formula & space group & observed & theory & result \\
\hline
sodium metaaluminate & P4$_1$2$_1$2 & NaAlO2 (Pna21): formation enthalpy -273 kcal/mol (298 K) & the RPA on formation and cohesion (on PBEsol's orbitals) & RPA-calculated E$_{form}$ -2.83 eV per atom; cohesive energy in the random-phase approximation 5.09 eV per atom \\
AuTeI & P2$_1$/c & optical gap 0.9 eV (approximate value, spectral reflectance) & HSE06+D3 & theoretical band gap 1.2 eV \\
CsNiF$_4$ & P4/mmm & - & r2SCAN+U & mean atomic volume 15 Å^3/atom \\
SrTcO$_3$ & Pnma & - & PBE & calculated density 6.18 g/cm3; energy relative to competing phases -30 meV atom⁻¹; E$_{coh}$ per atom 5.69 eV per atom \\
BaPd$_2$B$_2$C & I4/mmm & - & r2SCAN & magnetic moment 0.0 μB per atom \\
Ni2MoGa & I4/mmm & - & PBE & elastic shear modulus 46 GPa; modulus of elasticity in tension 128 GPa \\
Ag2Y2CdTe5 & R3m & - & PBE & calculated density 5.76 g/cm3; energy relative to competing phases 20 meV atom⁻¹; E$_{coh}$ per atom 3.44 eV per atom \\
ferrous selenate & Cmcm & - & r2SCAN+U & largest local moment 3.45 μ_B; magnetisation μ$_{0M}$ 0.00 T; FM stabilisation energy against the most favourable competing order -11 meV per magnetic atom \\
GaCrWO6 & Cmmm & - & r2SCAN+U & largest local moment 2.39 μ_B; magnetisation μ$_{0M}$ 0.00 T; FM stabilisation energy against the most favourable competing order -10 meV per magnetic atom \\
TlLaSe$_2$ & R$\bar{3}$m & - & HSEsol & formation energy per atom -1.6 eV per atom \\
MnTe & I4/mmm & MnTe (NiAs type, P63/mmc): formation enthalpy -111.3 kJ/mol & r2SCAN+rVV10 & formation energy per atom -0.5 eV per atom \\
CoCl2 & Cmce & CoCl2 (R-3m): volume 21.09 Å³/atom (diffraction) & r2SCAN+rVV10 & mean atomic volume 21 Å^3/atom \\